Computed values

| compound | space group | case | method | remark | result | observed |
|---|---|---|---|---|---|---|
| zinc-blende InSb | F-43m | +1.2% uniaxial strain along [111] | GGA-PBE | - | volume 37 A^3/atom | unstrained InSb (F-43m): volume 33.98 Å³/atom (diffraction) |
| WMoS2Se2 | P-6m2 | +3% biaxial strain in the (0001) plane | GFN1-xTB (tight binding) | - | energy relative to the unstrained structure 18.82 meV atom⁻¹; mean in-plane stress (negative in compression) 5.252 GPa | - |
| NaFeNb₂O₆ | No. 123 | at a pressure of 2.5 GPa | GGA-PBE | - | volume change -1.299 % | - |
| PtH₄ | No. 109 | (001)-plane biaxial strain: -2% | GGA-PBEsol | - | lowest optical phonon frequency at Γ (imaginary shown as negative) 123.2 1/cm | - |
| Ti₃SeS₅ | - | atomically thin sheet, keeping the Hf₃SeS₅ lattice | GGA-PBEsol | doubtful | CBM depth below vacuum 5.6 eV | - |
| K₂ClBr | No. 166 | +3% strain along the [11-20] axis, no transverse cell relaxation | GGA-PBE | - | lowest optical phonon frequency at Γ (imaginary shown as negative) 73.16 1/cm | - |
| MgHgZnTe3 | P3m1 | P3m1 order with 50% unlike pairs | SevenNet-0 (machine-learned potential) | - | E − E(P3m1 order, 33% unlike pairs) 2.567 meV atom⁻¹ | - |
| NiCu₃Al₄ | No. 123 | (110)-plane biaxial strain: -0.75% | vdW-DF-C09 | - | computed VBM–CBM gap 0.0 eV | - |
| GaAs (gallium arsenide) | No. 194 | at a pressure of 12 GPa | LDA (VWN)+SOC | - | electronic density of states at the Fermi level N(EF) 0.372 states/eV per atom | - |
| zinc blende cobalt mononitride | - | uniaxially strained by -2.4% along [111] | r²SCAN | - | average DOS within approximately ±0.2 eV of the Fermi level 0.710 states/eV per atom; mean Fermi velocity ⟨vF⟩ 5.000 10⁵ m/s; energy relative to the unstrained structure 2.995 meV atom⁻¹; uniaxial tensile stress (negative in compression) -4.388 GPa | - |
| TiSiGe | No. 12 | (001)-plane biaxial strain: +1.2% | GGA-PBEsol | - | a-axis lattice constant 13.90 Å; lattice constant b 3.625 Å; c-axis lattice parameter 7.191 Å; crystal density 5.447 g/cc; average distance from each atom to its closest neighbor 2.521 Å; shortest bond length from Ti to its first coordination sphere 2.588 Å | - |
| RuCoSi₄ | No. 166 | - | SevenNet-l3i5 (machine-learned potential) | - | enthalpy of formation -0.4 eV atom⁻¹ | - |
| Ag₂PdSn | No. 6 | keeping the Ag₂CuSn lattice | GGA-PBE | - | average DOS within approximately ±0.2 eV of the Fermi level 0.386 states/eV per atom | - |
| LaLuAl₂O₆ | No. 121 | (001)-plane biaxial strain: +3% | r²SCAN | - | energy relative to the unstrained structure 18.32 meV atom⁻¹; mean in-plane stress (negative in compression) 8.861 GPa | - |
| PdPtTe₂ | No. 164 | at a pressure of 4 GPa | GGA-PBEsol | - | volume change -2.981 % | - |
| CuZn2O3 | P3m1 | - | r²SCAN | - | crystal density 5.741 g/cc; average distance from each atom to its closest neighbor 1.959 Å; a-axis lattice constant 3.214 Å; c-axis lattice parameter 15.66 Å; average Cu-site bond length (4 nearest neighbors) 1.958 Å | - |
| Sn₅MgO₆ | No. 6 | - | LDA | - | electron effective mass 0.43 m0 | - |
| Mg₂ZnO₃ | No. 164 | (0001)-plane biaxial strain: +1.2% | GGA-PBE | - | volume 10 A^3/atom | - |
| Mo | Im-3m | - | GGA-PBEsol | - | bulk modulus B0 281 GPa | bulk modulus 260.7 GPa (ultrasonic interferometry) |
| SnGeSe₂ | No. 31 | (010)-plane biaxial strain: +1.6%, cell clamped out of plane | rev-vdW-DF2 | - | orientationally averaged effective hole mass (harmonic average) 0.261 m0; energy relative to the unstrained structure 3.226 meV atom⁻¹; mean in-plane stress (negative in compression) 1.317 GPa | - |
| Pt2GeSi | Pmc21 | -1.5% uniaxial strain along [010] | LDA | - | a-axis lattice constant 3.639 Å; lattice constant b 11.74 Å; c-axis lattice parameter 5.672 Å; crystal density 13.46 g/cc; average distance from each atom to its closest neighbor 2.431 Å; shortest bond length from Si to its first coordination sphere 2.404 Å | - |
| GeTiCSn | No. 25 | - | GGA-PBE | - | enthalpy of formation 0.4 eV atom⁻¹ | - |
| Co3O4 | Fd-3m | +2.4% biaxial strain in the (111) plane, other dimensions held | PET-OMat-S (machine-learned potential) | - | energy relative to the unstrained structure 14.93 meV atom⁻¹; mean in-plane stress (negative in compression) 9.919 GPa | - |
| AuBSi | No. 194 | - | RPBE | - | average DOS within approximately ±0.2 eV of the Fermi level 0.153 states/eV per atom | - |
| Bi2Te3 | - | sheet, +3% uniaxial strain along a shortest lattice vector, other dimensions held | GLLB-SC | - | electron effective mass 0.11 m0 | - |
| LaOs₃Si₂ | No. 191 | - | GGA-PBEsol | - | a-axis lattice constant 5.540 Å; c-axis lattice parameter 3.752 Å; crystal density 12.75 g/cc; average distance from each atom to its closest neighbor 2.587 Å; shortest bond length from La to its first coordination sphere 3.198 Å; longest La bond length in the first coordination shell 3.752 Å | - |
| Cu₄Cl₃Br | No. 156 | uniaxially strained by +2.4% along [1-100] | GFN1-xTB (tight binding) | - | energy relative to the unstrained structure 1.406 meV atom⁻¹; uniaxial tensile stress (negative in compression) 0.882 GPa | - |
| RuCuAl | No. 107 | - | PET-OMat-S (machine-learned potential) | - | lowest optical phonon frequency at Γ (imaginary shown as negative) 180.6 1/cm | - |
| TaNiSi | Pnma | - | GGA-PBE | - | computed gap between occupied and unoccupied bands at the sampled k-points (may overestimate the band gap, reported as 0 below 0.1 eV) 0.00 eV | - |
| CdZnSSe | No. 156 | - | LDA | - | orientationally averaged effective hole mass (harmonic average) 0.261 m0 | - |
| PbSi5Ge6 | P3m1 | +1% uniaxial strain along [0001] | GGA-PBE | - | average DOS within approximately ±0.4 eV of the Fermi level 0.134 states/eV per atom; energy relative to the unstrained structure 0.631 meV atom⁻¹; uniaxial tensile stress (negative in compression) 0.969 GPa | - |
| WMo₃S₄Se₄ | No. 156 | (0001)-plane biaxial strain: +1.2% | PET-OMat-S+D3(BJ) (machine-learned potential) | - | energy relative to the unstrained structure 3.957 meV atom⁻¹; mean in-plane stress (negative in compression) 2.793 GPa | - |